crystal; symmetry; method; remark; volume per atom [Å³ per atom]; experiment
rock-salt AlAs; -; r²SCAN; -; 18.2; AlAs (F-43m): volume 22.67 Å³/atom (diffraction)
V2Co; I4/mcm, tetragonal; HSEsol; -; 11.9; -
Li4CaBi2; C2/m, monoclinic; r²SCAN; -; 23.1; -
Sc6GeTe2S3; C2; r²SCAN; -; 20.9; -
TlFeSe2; C2/m, monoclinic; r²SCAN; "not the ground state; doubtful"; 24.5; volume 25.75 Å³/atom (diffraction)
HfZrTaSe6; Cm; rVV10; -; 24.7; -
MgAu5Cu4; P4/mmm; PBEsol; -; 14.8; -
BaMnCoP2; I-4m2; LDA; -; 17.0; -
YZn2Ga2; I4/mmm, tetragonal; r²SCAN; -; 17.9; -
V4Rh5; I4/mmm, tetragonal; PBEsol; -; 13.3; -
Ta3Ni4; I4/mmm, tetragonal; MACE-MPA-0 (machine-learned potential); -; 14.0; -
HgSb2; I41/amd, tetragonal; PBEsol; -; 26.1; -